{"compound": "Ir2 Sn1 Zr2", "space_group": "P4/mbm", "method": "r²SCAN", "energy of formation [eV per atom]": -0.83}
{"compound": "Nb1 P2 Ta1", "space_group": "Imm2", "method": "r²SCAN", "volume [Å³ per atom]": 15.8}
{"compound": "Ge1 Ni3", "space_group": "Fm-3m", "method": "r²SCAN", "energy of formation [eV per atom]": -0.17, "observed": "Ge1 Ni3 (Pm-3m): formation enthalpy -117 kJ/mol"}
{"compound": "cobalt tantalate", "space_group": "Fddd", "method": "r2SCAN+U", "shear modulus [GPa]": 49, "Young's modulus [GPa]": 135}
{"compound": "BaTe2O7", "space_group": "C2/c", "method": "r²SCAN", "bulk modulus [GPa]": 98}
{"compound": "Co2 Fe1 Ti1", "space_group": "Pm-3m", "method": "r²SCAN", "net moment [μB per atom]": 1.43}
{"compound": "Au2 Na3 Pt1", "space_group": "Cmcm", "method": "r²SCAN", "density [g/cm³]": 8.91, "cohesive energy [eV/atom]": 2.97, "states at Fermi level [per eV per atom]": 0.256}
{"compound": "p-chloranil (C6O2Cl4)", "method": "r2SCAN+D4", "volume [Å³ per atom]": 16.7, "observed": "volume 17.01 Å³/atom (100 K, diffraction)"}
{"compound": "C3 Mo1 Ta2 W1", "space_group": "P3m1", "method": "PBE", "calculated band gap [eV]": 0.00}
{"compound": "Cs2HfO3", "space_group": "Cmcm", "method": "DD-r2SCANH with spin-orbit coupling", "excess of the least direct gap over the band gap by DD-r2SCANH [eV]": 0.00}
{"compound": "Cl3 Na1 V1", "space_group": "Cmcm", "method": "r2SCAN+U+rVV10", "largest atomic moment [μB]": 2.42, "magnetisation [T]": 0.00, "lead of parallel spins over the best other order [meV per magnetic atom]": -130}
{"compound": "Ag1 F6 Rh1", "space_group": "P-1", "method": "r²SCAN", "volume [Å³ per atom]": 13.4}